Calculated properties

Within SevenNet-0 (machine-learned potential), V3W (Fm-3m) (remark: without LO-TO splitting) is found to have a top zone-centre optical mode of 188 cm-1.
Within GGA-PBE, wurtzite zinc oxide (#186) ((11-20) in-plane biaxial strain of +3%) is found to have a strain-induced change in total energy of 12.79 meV/atom and an average of the two in-plane principal stresses (tension taken as positive) of 5.699 GPa.
Within MACE-MPA-0 (machine-learned potential), LaAgOSe (#156) (remark: doubtful) is found to have a formation energy from the elements of -1.74 eV per atom.
Within r²SCAN, Ni6In2BiSb (#25) is found to have a volume of 15.8 Å^3/atom.
Ge2N2O (#36) (uniaxial strain ε = +1.2% along [001]) was studied in GGA-PBE, where its first-shell Ge bond distance (max.) equals 1.854 angstrom and its average Poisson strain equals -0.135 %.
Within r²SCAN, B1 silver bromide is found to have a volume of 24.2 Å^3/atom. Experimentally, it has a volume of 24.07 Å³/atom (diffraction).
B1 cesium chloride was studied in rSCAN, where its calculated minimum direct energy gap equals 5.497 eV. In the lab, CsCl (Pm-3m) shows a band gap of 8.3 eV.
cobalt disilicide (#191) was studied in WC, where its net magnetization equals 0.00 μB/atom.
Within PBE0, cubic indium arsenide (#216) ((001) in-plane biaxial strain of -1.6%) is found to have a calculated minimum direct energy gap of 0.494 eV. In experiments on unstrained InAs (zinc blende, F-43m), the band gap is 0.36 eV.
Within PET-OMat-S (machine-learned potential), BaAl2TiO6 (P4/mmm) is found to have a volume of 10.6 Å^3/atom.
Sn3ZrPtS7 (I4mm) was studied in GGA-PBEsol, where its formation energy from the elements equals -0.48 eV per atom.
Within GGA-PBE, B1 lanthanum nitride is found to have a Voigt–Reuss–Hill shear modulus of 67.39 GPa, a polycrystalline Young's modulus (Hill) of 170.9 GPa, a C11 of 205.0 GPa, a C12 of 81.69 GPa, a C44 of 71.52 GPa and a Voigt-Reuss-Hill Poisson ratio ν_VRH of 0.268.